Computed values

We ran LMBJ on a neutral S vacancy defect (site 3 of 8) in monoclinic Zn7HgS8 (space group #8) (supercell size: 32 atoms) and found that its theoretical max. energy gap near EF is 2.300 eV and its theoretical occupied-unoccupied gap is 2.300 eV. We ran HSE06 on a Tl atom occupying a Hg lattice site in orthorhombic HgCd3Se4 (space group #31) (1/4 substitution) and found that its theoretical max. energy gap near EF is 0.738 eV and its theoretical occupied-unoccupied gap is 0.000 eV. When tetragonal Ba2SrNBi (space group #123) is calculated with HSEsol (remark: doubtful), the theoretical max. energy gap near EF is 0.217 eV. When a Ga atom occupying a Sn lattice site (next to 2 S and 4 Se) in triclinic Sn3Ti2S4Se6 (space group #1) (1/6 substitution) is calculated with r²SCAN+D3(BJ), the theoretical max. energy gap near EF is 0.432 eV and the theoretical occupied-unoccupied gap is 0.000 eV. When neutral As on the Al site (next to 1 As and 3 Sb) in monoclinic Al2In2AsSb3 (space group #6) (supercell size: 32 atoms) is calculated with B1WC (remark: doubtful), the theoretical max. energy gap near EF is 0.562 eV and the theoretical occupied-unoccupied gap is 0.562 eV. When orthorhombic V2CaO5 (space group #59) is calculated with SCAN0 (remark: not the ground state), the theoretical max. energy gap near EF is 4.464 eV, the theoretical occupied-unoccupied gap is 4.464 eV and the maximum local spin moment is 1.024 μ_B. When a K atom occupying a Rb lattice site in tetragonal Ta2NaRbO6 (space group #123) (1/4 substitution) is calculated with LAK, the theoretical max. energy gap near EF is 2.871 eV and the theoretical occupied-unoccupied gap is 2.871 eV. We ran TASK on a Eu atom occupying a Gd lattice site in fergusonite gadolinium orthoniobate (1/4 substitution) and found that its theoretical max. energy gap near EF is 3.643 eV and its theoretical occupied-unoccupied gap is 0.616 eV. When undoped GdNbO4 (monoclinic fergusonite, C2/c) is measured, the band gap is 4.93 eV (powder, UV-vis diffuse reflectance). When RbPbAs (space group P63mc) is calculated with HSE06, the theoretical max. energy gap near EF is 0.652 eV and the theoretical occupied-unoccupied gap is 0.652 eV. When a Ge atom occupying a P lattice site in trigonal Pb3Mg3P2TeO14 (space group #150) (1/4 substitution) is calculated with HSE06 (remark: doubtful: a hybrid seldom loses a moment, so this one has probably kept a false state from its start), the theoretical max. energy gap near EF is 4.562 eV, the theoretical occupied-unoccupied gap is 0.000 eV, the net spin magnetization integrated over the cell is 0.000 μ_B and the maximum local spin moment is 0.000 μ_B. Measurements on undoped Pb3Mg3P2TeO14 (trigonal, P321) find a band gap of 4.96 eV. When a P atom occupying a Se lattice site in tetragonal AlAg2BSe4 (space group #82) (1/16 substitution) is calculated with WC, the theoretical max. energy gap near EF is 1.123 eV and the theoretical occupied-unoccupied gap is 0.000 eV. When monoclinic Mo3WSSe7 (space group #6) is calculated with GW (G0W0@r²SCAN), the theoretical max. energy gap near EF is 1.342 eV and the theoretical occupied-unoccupied gap is 1.342 eV. When neutral Rh on the Mn site in cubic SnRhMnTi (space group #216) (supercell size: 32 atoms) is calculated with CAM-B3LYP, the theoretical max. energy gap near EF is 2.409 eV and the theoretical occupied-unoccupied gap is 2.409 eV. When a Br atom occupying an I lattice site in tetragonal Ag2BeI4 (space group #121) (5% Br doping) is calculated with DD-RSH-CAM, the theoretical max. energy gap near EF is 4.651 eV and the theoretical occupied-unoccupied gap is 4.651 eV. We ran LDA on a Bi atom occupying a Ca lattice site in perovskite calcium metastannate (1/8 substitution) and found that its theoretical max. energy gap near EF is 1.947 eV and its theoretical occupied-unoccupied gap is 0.000 eV. Experimentally, undoped CaSnO3 (orthorhombic perovskite, Pnma) has a band gap of 4.4 eV. We ran rev-vdW-DF2 on In substituting for Zn in Ag2ZnSiS4 (space group Pc) (1 in 4) and found that its theoretical max. energy gap near EF is 1.010 eV and its theoretical occupied-unoccupied gap is 0.000 eV. Experiment gives undoped Ag2ZnSiS4 (monoclinic, Pc) a band gap of 3.28 eV (direct). We ran M05-2X on tetragonal CuRbC2 (space group #131) and found that its theoretical max. energy gap near EF is 5.810 eV and its theoretical occupied-unoccupied gap is 5.810 eV. We ran HSE06 on Ga substituting for Cd in Cs3CdCl5 (space group I4/mcm) (1 in 4) and found that its theoretical max. energy gap near EF is 2.798 eV, its theoretical occupied-unoccupied gap is 1.297 eV, its net spin magnetization integrated over the cell is 1 μ_B and its maximum local spin moment is 0.332 μ_B. When a Fe atom occupying a Sc lattice site in orthorhombic yttrium orthoscandate (space group #62) (12.5% Fe doping) is calculated with HSEsol, the theoretical max. energy gap near EF is 3.782 eV, the theoretical occupied-unoccupied gap is 3.782 eV, the net spin magnetization integrated over the cell is 5 μ_B and the maximum local spin moment is 4.151 μ_B. As measured, YScO3 (phase not stated) has a band gap of 5.8 eV (film, co-sputtered on Ge). When neutral interstitial Mg in monoclinic HgCd4MgTe6 (space group #8) (supercell size: 36 atoms) is calculated with vdW-DF, the theoretical max. energy gap near EF is 0.487 eV and the theoretical occupied-unoccupied gap is 0.487 eV. When a F atom occupying an O lattice site (6-fold site) in monoclinic BiLi3O4 (space group #13) (12.5% F doping) is calculated with PBEsol (remark: doubtful: the moment doesn't fit the electron count, so bands are partly filled on this k-mesh), the theoretical max. energy gap near EF is 1.748 eV and the theoretical occupied-unoccupied gap is 0.000 eV. We ran r2SCAN on a neutral Sn vacancy defect in rhombohedral SnAl2CdO6 (space group #146) (supercell size: 40 atoms) and found that its theoretical max. energy gap near EF is 2.308 eV and its theoretical occupied-unoccupied gap is 0.000 eV. When neutral S on the Ge site (site 3 of 5) in monoclinic Ge8S3Te5 (space group #8) (supercell size: 32 atoms) is calculated with HSE06, the theoretical max. energy gap near EF is 0.323 eV and the theoretical occupied-unoccupied gap is 0.323 eV. We ran HISS+SOC on a neutral O interstitial in AgHg2InS4 (space group I-42m) (32-atom cell) and found that its theoretical max. energy gap near EF is 1.474 eV and its theoretical occupied-unoccupied gap is 1.474 eV.